ThGe3 (Pm-3m, no. 221) was studied in r2SCAN, where its net magnetization equals 0.0 μB/atom.
Y3Ni7B2 (P63/mmc) was studied in r2SCAN, where its net magnetization equals 0.0 μB/atom.
Within r2SCAN, CaCu2Ga3 (P6/mmm, no. 191) is found to have an incompressibility of 87 GPa.
Within r2SCAN, an isolated P impurity in W2N3 (Cm, no. 8) is found to have a solution energy of P on the N site of 1.08 eV, a N-site substitutional solution enthalpy of P at solute saturation of 1.85 eV and a P_N defect relaxation volume ΔV_rel of 5.6 Å3.
CuScSe2 (C2/m) was studied in r2SCAN, where its cell volume per atom equals 21 Å3/atom.
Within r2SCAN, Sc2V3O8 (C2/m, no. 12) is found to have a shear modulus of 64 GPa and a Young's modulus E of 168 GPa.
β-Er2Si2O7 was studied in r2SCAN, where its incompressibility equals 157 GPa.
Within r2SCAN, ScFe48Sn15 (Fmm2, no. 42) is found to have a cell volume per atom of 14 Å3/atom.
Within r2SCAN, ScWN3 (Cc, no. 9) (no spin) is found to have a theoretical E_gap of 1.8 eV.
Within r2SCAN, a (010)-oriented surface of V3Si2O8 (Cmce, no. 64) is found to have a surface energy σ of 1.9 J m-2.
Within an independent-particle absorption spectrum (r2SCAN, shifted to HSE06's gap), HoTa3O9 (P21/m, no. 11) (gap: HSE06, wavelength: 589, thickness: 500) (remark: 4f levels left out) is found to have a theoretical blueshift of the optical absorption onset from the electronic band gap of 0.16 eV, a n at 589 nm of 2.18 and a birefringence at a wavelength of 589 nm of 0.084.
A (100)-oriented surface of Cd2Ga2Se5 (P21, no. 4) was studied in r2SCAN+rVV10, where its ionisation energy equals 5.7 eV.
Within r2SCAN, TiPd2Zn (I4/mmm, no. 139) is found to have a formation enthalpy of -0.6 eV atom⁻¹.
Within r2SCAN, YBiV2O8 (I-4m2, no. 119) is found to have an ion-clamped dielectric constant (r²SCAN) of 4.66.
Sc4TiN5 (C2/m, no. 12) was studied in r2SCAN, where its net magnetization equals 0.0 μB/atom.
orthorhombic perovskite BaHfS3 was studied in r2SCAN+rVV10, where its shear modulus equals 39 GPa and its Young's modulus E equals 102 GPa.
Within r2SCAN, BaCd(SeO3)2 (Pnma, no. 62) is found to have a cell volume per atom of 16 Å3/atom. As measured, BaCd(SeO3)2 (Pnma) has a volume of 16.10 Å³/atom (273 K, diffraction).
A (100)-oriented surface of Zr4MnCu (P4/mcc, no. 124) was studied in r2SCAN, where its E_vac − E_F equals 3.6 eV.
LiInO2 (I41/amd, no. 141) was studied in HSE06, where its formation enthalpy equals -1.8 eV atom⁻¹.
KSbO3-type Bi3Ru3O11 was studied in r2SCAN (remark: the magnetic order is undecided), where its net magnetization equals 0.0 μB/atom.
Within r2SCAN+rVV10, P2Te4O13 (P21/c, no. 14) is found to have an incompressibility of 50 GPa.
Within HSE06, CaV2O6 (C2/m) is found to have a theoretical E_gap of 4.1 eV.
Cu2CdSnSe3S (Cm, no. 8) was studied in HSE06, where its theoretical E_gap equals 0.8 eV.
Within r2SCAN+rVV10, Tl2Ge2Se5 (C2/c, no. 15) is found to have a cell volume per atom of 29 Å3/atom. When it is measured, the volume is 29.15 Å³/atom (diffraction).